Within GAM, the SrIrNiZn(11-20) surface (space group R3m, No. 160) (6.3 Å thick) is found to have an electron work function of 3.59 eV.

Within DFT-r2SCAN, Cs2ThI2Br4 (space group I4/mmm, No. 139) (remark: doubtful: the cell and its end members may not have kept one structure) is found to have a mixing enthalpy with respect to Fm-3m Cs2ThI6 and Fm-3m Cs2ThBr6 of 3.438 meV per atom.

Within DFT-HSE06, the CsCl-type LuCd(110) surface (space group Pm-3m, No. 221) (15.3 Å thick) is found to have a DOS within ~0.2 eV of EF of 0.741 states/eV per atom.

Measurements on BaSiF6 (R-3m) find a formation enthalpy of -2894 kJ/mol, or -3.749 eV/atom (298 K). barium fluorosilicate (space group R-3m, No. 166) was studied in DFT-r2SCAN, where its ΔEf equals -3.84 eV/atom.

the Sc3Au2Cu(110) surface (space group P4/mmm, No. 123) (9.4 Å thick) was studied in HSE12s, where its electron work function equals 3.72 eV.

Within r²SCAN+SOC, an Al-for-Ga substitution (AlGa) (5-fold site) in LaZnGa3 (space group I4mm, No. 107) (1-in-15 replacement) is found to have a DOS within ~0.4 eV of EF of 0.248 states/eV per atom.

the La3Ni4Ga2(010) surface (space group C2/m, No. 12) (8.4 Å thick) was studied in vdW-DF2 (remark: doubtful: it includes the strain energy of another functional's geometry), where its surface energy σ equals 0.83 J m-2.

As measured, SrSnO3 (Pnma) has a band gap of 3.9 eV (powder, 295 K, UV-Vis-NIR reflectance). strontium stannate (space group Imma, No. 74) was studied in DD-RSH-CAM, where its theoretical widest DOS gap near the Fermi level EF equals 4.924 eV and its theoretical energy separation between the highest filled and lowest empty states equals 4.924 eV.

A Ga-for-In substitution (GaIn) (site 4 of 4) in In4AlAsSb4 (space group P1, No. 1) (1-in-12 replacement) was studied in DFT-r2SCAN, where its substitutional energy equals 0.02 eV.

Within DFT-r2SCAN, a neutral Ca-site vacancy (VCa) in CaPd7 (space group Fm-3m, No. 225) (32-atom supercell) is found to have an average outward displacement of the defect's nearest neighbors of -0.094 Å and a maximum host-atom displacement of 0.094 Å.

Zr3Te2Se (space group R32) was studied in DFT (LDA), where its theoretical E_gap equals 0.00 eV.

A neutral C-site vacancy (VC) (site 2 of 2) in Zr8Ge2C3N3 (space group P-3m1, No. 164) (48-atom supercell) was studied in DFT-PBEsol, where its DOS within ~0.4 eV of EF equals 0.345 states/eV per atom.

Within HISS, the Ga2AlBAs4(010) surface (space group Cm, No. 8) (3.8 Å thick) is found to have a theoretical E_gap of 2.53 eV.

Within HSE06@PBE, KHgSe (space group C2/m, No. 12) is found to have a theoretical E_gap of 1.23 eV.

Within DFT-r2SCAN, the CrMn2Ga(110) surface (space group P4/mmm, No. 123) (8.0 Å thick) (remark: doubtful) is found to have a DOS within ~0.2 eV of EF of 0.688 states/eV per atom, a spin polarization around the Fermi energy of -29.66 % and a highest spin moment of any atom of 3.993 Bohr magnetons.

Within rMS-RPBEl, the ScIrGa2(110) surface (space group Cmcm, No. 63) (7.7 Å thick) is found to have an electron work function of 3.36 eV.

In2GaTe2Se (space group I4mm, No. 107) was studied in DFT (LDA) (remark: doubtful: it includes the strain energy of another functional's geometry), where its ΔEf equals -0.31 eV/atom.

Within WC, the BaPd2SnSb(010) surface (space group P21/m, No. 11) (9.3 Å thick) (remark: doubtful: it includes the strain energy of another functional's geometry) is found to have a surface energy σ of 0.91 J m-2.

Within DFT-PBEsol, a neutral Fe-on-Ti antisite (FeTi) (13-fold site) in Ti3Fe2Al (space group P4/mmm, No. 123) (24-atom cell, chemical potentials of the pure elements) is found to have an energy of formation of 0.72 eV.

Within DFT-PBEsol, the (110) surface of Pt2Pd (space group I4/mmm) (5.9 Å film) is found to have a DOS within ~0.2 eV of EF of 1.985 states/eV per atom.

Within MACE-MPA-0+D3(BJ) (machine-learned potential), InGa2TeSe2 (space group Cm, No. 8) is found to have a volume of 27.7 Å³/atom.

CaNi2O5 (space group Pmmn, No. 59) was studied in DFT-r2SCAN, where its lattice constant a equals 3.633 Å, its b equals 10.40 Å and its unit-cell parameter c equals 5.412 Å.

Within Stillinger-Weber (force field), Zn2Cd4S5Se (space group P1, No. 1) is found to have a shear modulus (VRH average) of 35.97 GPa, a Hill Young's modulus EH of 91.15 GPa, a highest zone-center phonon frequency of the computed cell of 432.0 cm^-1, a mixing enthalpy with respect to C222 Zn6S5Se and C222 Cd6S5Se of 13.14 meV per atom, a polycrystalline Poisson's ratio ν (Hill average) of 0.267 and a vL (polycrystal) of 4.850 km/s.

Within DFT-HSE06, a (100) surface slab of SrZnAsF (thickness ≈ 8 Å) is found to have a theoretical E_gap of 1.76 eV.